Simulation summary

We ran revPBE0 on SrPb5Te6 (C2/m) (+1.5% biaxial strain in the (001) plane) and found that its calculated direct gap Eg,dir is 2.216 eV. We ran r2SCAN+D3(BJ) on selenium (Se) (#15) (P = 2 GPa) and found that its calculated direct gap Eg,dir is 0.751 eV. When Se (P3221) at ambient pressure is measured, the smallest direct gap is 1.95 eV (at an unstated temperature). We ran LDA on Ag2HgGeS2Te2 (Aem2) (remark: doubtful: the gap is so narrow that the bands may be crossed or inverted) and found that its calculated direct gap Eg,dir is 0.165 eV. We ran ωB97X on BaAg2SnSe3Te (P1) (-3% biaxial strain in the (001) plane) and found that its calculated direct gap Eg,dir is 5.212 eV and its median optical excitation energy is 9.742 eV. When benzene (C6H6) (#61) is calculated with MN12-SX, the calculated direct gap Eg,dir is 5.458 eV. Experiment gives it a band gap of 8.0 eV (upper end of the quoted range of measured gaps). We ran TM on Hg2Cd3S3Se2 (Imm2) and found that its calculated direct gap Eg,dir is 0.310 eV. When AlGa2O6Sc (#12) is calculated with GW (G0W0@HSE06), the calculated direct gap Eg,dir is 4.312 eV. When Ge7S2SeTe4 (#160) (under biaxial strain of +1.6% in the (0001) plane) is calculated with OFR2, the calculated direct gap Eg,dir is 0.705 eV. We ran TPSSh on Cl6Fr2InK (#225) and found that its calculated direct gap Eg,dir is 4.760 eV and its median optical excitation energy is 10.99 eV. When Al2Ga2P3Sb (#160) is calculated with GW (G0W0@HSE06), the calculated direct gap Eg,dir is 1.274 eV. When GaInO3 II (applied [11-20]–[0001] shear of +1.12%) is calculated with DD-r2SCANH, the calculated direct gap Eg,dir is 4.356 eV. Measurements on unstrained GaInO3 (β-Ga2O3 type, C2/m) find a band gap of 3.3 eV (approximate). When MgSe2Te2Zn3 (#35) is calculated with r2SCAN0, the calculated direct gap Eg,dir is 2.992 eV and the median optical excitation energy is 6.905 eV. We ran HSE06 on Ir5P5Ta4 (#82) and found that its calculated direct gap Eg,dir is 1.749 eV. We ran HSE06 on CsY5S8 (C2/m) (-3.6% biaxial strain in the (001) plane) and found that its calculated direct gap Eg,dir is 3.047 eV. We ran r2SCAN on Pb5STe2Se2 (Imm2) (+0.5% uniaxial strain along [010]) and found that its calculated direct gap Eg,dir is 0.692 eV. We ran PBE0 on Ge3H3O6Sc (#160) (P = 6 GPa) and found that its calculated direct gap Eg,dir is 3.803 eV.